Formula, Space group, Case, Functional, Theoretical minimum direct energy gap [eV], lab value
Ba2O6TiZr, Fm-3m, -, GGA-PBE, 2.270, -
AlGaIn2O6, P-6m2, -, HSE06+D3(BJ)-ATM, 4.108, -
BN2Sc, P3m1, -, DFT-LDA, 2.258, -
SrBaTi2O6, Fm-3m, -, GGA-PBE, 1.810, "SrBaTi2O6 (alloy, Pm-3m): smallest direct gap = 3.96 eV (film, optical transmittance)"
hydrogen, I4/mmm, -, GW (G0W0@PBE), 15.66, "H2 (solid, P63/mmc): band gap = 15.0 eV (solid molecular hydrogen)"
GaAlAsSb, R3m, -, HSE06@PBE, 0.843, -
Ca6O4SSe, P-3m1, -, PBE+D3(BJ), 1.914, -
ordered Ge0.25Si0.75O2, P2/m, under biaxial strain of +2% in the (010) plane, HSE03, 5.362, -
Sc2GeSiO7, Cm, -, HSE, 6.530, -
gamma-indium(II) selenide, -, under biaxial strain of -0.5% in the (0001) plane, PBE+D3(BJ), 0.371, "unstrained InSe (rhombohedral, R3m): smallest direct gap = 1.35 eV"
GaN6Y5, Cm, -, GGA-PBEsol, 0.972, -
zirconium(IV) sulfide, -, isolated sheet, HSEsol, 2.540, -